- ZnIrHfMg in F4̄3m: HSE06 (remark: doubtful: it includes the strain energy of another functional's geometry) energy of formation -0.5 eV per atom
- NiPtCo₂ in I4/mmm, -2% biaxial strain in the (100) plane: r2SCAN lowest optical phonon at the zone centre (negative if imaginary) 155.3 cm⁻¹
- YFCl₂ in C2/c: PBEsol energy of formation -3.0 eV per atom
- delafossite AlAgO₂ in R3̄m, +1.6% biaxial strain in the (10-10) plane: B1WC calculated band gap 2.7 eV [experiment: unstrained AlAgO2 (3-layer polytype, R-3m): band gap 3.2 eV (powder, diffuse reflectance)]
- TiZrHfSe₆ in P312, at 1 GPa: HSE06+D3(BJ) calculated band gap 0.2 eV
- BS in Fmm2: LDA calculated smallest direct gap 3.074 eV
- HgYCsF₆ in P312: LDA calculated smallest direct gap 3.441 eV
- TiHf₄Sc in Amm2, +2.4% biaxial strain in the (100) plane: r2SCAN volume 22 Å³ per atom